First-principles data

AgCuNiSn in Pm, 2 + 2 superlattice by DFT (LDA) => density of states within about 0.4 eV of the Fermi level 0.441 states/eV per atom
RuPtNi2Si4 in Pm, 2 + 2 superlattice by DFT (PBE) => volume 13 Å³ per atom
rhombohedral PtAg4 in R-3m, #166 by PET-OMat-S (machine-learned potential) => bulk modulus 112 GPa
cubic perovskite SrZrO3 by DFT (PBEsol) => mean electron effective mass 0.49 electron masses
MgCdSi2P4 in I-4 by MACE-MPA-0 (machine-learned potential) => formation energy -0.3 eV per atom
trigonal Li4ZnFeO4 in P-3m1, #164, superlattice, 2/2 stacking by PET-OMat-S (machine-learned potential) => volume 9 Å³ per atom
tetragonal Sr2Pd4As2SbP in P4mm, #99, superlattice, 2/2 stacking by MACE-MPA-0 (machine-learned potential) => volume 21 Å³ per atom
WZ AlAs by MACE-MPA-0+D3(BJ) (machine-learned potential) => bulk modulus 90 GPa [experimental value: AlAs (zincblende, F-43m): bulk modulus = 77 GPa]
AsSbSe2Te, 2D slab, two monolayers in the same orientation, selenium above selenium by PBE+D3(BJ) (remark: doubtful) => electron affinity 4.8 eV
cubic HfO2 by MACE-MPA-0+D3(BJ) (machine-learned potential) => formation energy -3.7 eV per atom [experimental value: HfO2 (phase not stated): formation enthalpy = -1110 kJ/mol, or -3.85 eV/atom]
orthorhombic PdPtNi2Zn4 in Pmmm, #47, superlattice, 2/2 stacking by DFT (r2SCAN) => volume 13 Å³ per atom
FeMnB2 in Pmc21 by DFT (PBEsol) => net magnetic moment 0.8 μB per atom [experimental value: FeMnB2 (alloy, Pnma): saturation moment per atom = 0.6816 μB (magnetometry)]
SnSb2Te4, 2D slab, parallel bilayer, Te-on-Sb stacking by DFT (PBE) => theoretical band gap 0.4 eV
trigonal Sn4S4Se3Te in P3m1, #156 by PBE+D3(BJ) => lattice constant a 3.766 Å, lattice constant c 23.92 Å, density 5.468 g/cm³, mean distance to the nearest neighbour 2.669 Å, mean distance from Sn to its 6 nearest neighbours 2.686 Å
HgMgSe2 in P63mc by DFT (r2SCAN) => volume 28 Å³ per atom
trigonal GaSbAl2N2As2 in P3m1, #156, superlattice, 1/1 stacking by DFT (PBE) => density of states within about 0.4 eV of the Fermi level 0.133 states/eV per atom